First-principles data

[rev-vdW-DF2] tetragonal As1 Ga1 S4 (space group I4̄), at 4.5 GPa: average volume per atom = 20.5 Å³ per atom
[LDA] tetragonal Ag1 Al1 Te4 Zn2 (space group I4̄2m), at 1.5 GPa: average volume per atom = 27.6 Å³ per atom
[HSE06] rhombohedral Cl6 K3 Sc1 (space group R3̄): average volume per atom = 31.2 Å³ per atom
[mBEEF] tetragonal Hf1 S4 Sn1 (space group I4̄): average volume per atom = 30.8 Å³ per atom
[rVV10] graphite (carbon) (space group P6₃/mmc), +1% uniaxial strain along [1-100]: average volume per atom = 8.9 Å³ per atom [measured: unstrained C (P63/mmc): volume 8.82 Å³/atom (diffraction)]
[r²SCAN] Hf2NS (space group P63/mmc): average volume per atom = 14.4 Å³ per atom
[PBEsol] orthorhombic Al2 Ir3 Mn3 Ta3 Tl1 (space group Imm2): average volume per atom = 14.4 Å³ per atom
[r²SCAN] trigonal C2 Ge1 Zr1 (space group P3m1): average volume per atom = 14.3 Å³ per atom
[HSE06] monoclinic Al7 As1 In1 N5 P2 (space group Pm): average volume per atom = 14.4 Å³ per atom
[r²SCAN] Hf2InN (space group R3m): average volume per atom = 16.8 Å³ per atom
[HSE06] AlB2P2As (space group Imm2), +0.5% biaxial strain in the (100) plane: average volume per atom = 15.0 Å³ per atom
[HISS] orthorhombic ordered Cd₀.₅Mg₀.₅Te (space group Pmm2): average volume per atom = 34.1 Å³ per atom
[HSE06] Cs2SrCdBi2 (space group P-4m2): average volume per atom = 44.1 Å³ per atom
[PBEsol] tetragonal Ge1 Pt2 Si1 Ti2 (space group P4̄m2), -1.2% biaxial strain in the (001) plane: average volume per atom = 16.7 Å³ per atom
[MS2] trigonal Mo1 N2 Sc3 Sn2 (space group P3m1): average volume per atom = 16.1 Å³ per atom
[r²SCAN+rVV10] cubic Co1 Ga1 Ge1 (space group F4̄3m): average volume per atom = 14.4 Å³ per atom
[r²SCAN] orthorhombic ordered In₀.₇₅Al₀.₂₅Sb (space group Amm2): average volume per atom = 33.7 Å³ per atom
[PET-OMat-S (machine-learned potential)] tetragonal Ca1 Fe1 Pt1 Si2 (space group I4̄m2): average volume per atom = 16.3 Å³ per atom
[MS0] rhombohedral ordered Mg₀.₅Hg₀.₅O (space group R3̄m), at 8 GPa: average volume per atom = 12.5 Å³ per atom
[r²SCAN] Ag2ZnSnS3Se (space group P1): average volume per atom = 23.8 Å³ per atom
[LDA] rhombohedral silicon arsenide (space group R3̄m): average volume per atom = 21.6 Å³ per atom
[HSE06] TiBiSe2 (space group P-6m2): average volume per atom = 24.4 Å³ per atom
[PET-OMAD-S (machine-learned potential)] monoclinic yttrium niobate: average volume per atom = 12.1 Å³ per atom [measured: volume 12.22 Å³/atom (diffraction)]
[PET-OMAD-S (machine-learned potential)] Sc2ZrIn (space group P4/mmm) (remark: doubtful: it relaxed to a cell whose proportions differ from the given one's by over 8%): average volume per atom = 22.2 Å³ per atom